{"compound": "monoclinic La₂YScO₆", "space_group": "P2₁/c, monoclinic", "method": "hybrid DFT (HSE06)", "volume [Å³ per atom]": 14.2}
{"compound": "tetragonal HfSiS", "space_group": "P4/nmm, tetragonal", "method": "PET-MAD-S 1.6 (machine-learned potential)", "volume [Å³ per atom]": 16.6, "observed": "volume = 16.52 Å³/atom (diffraction)"}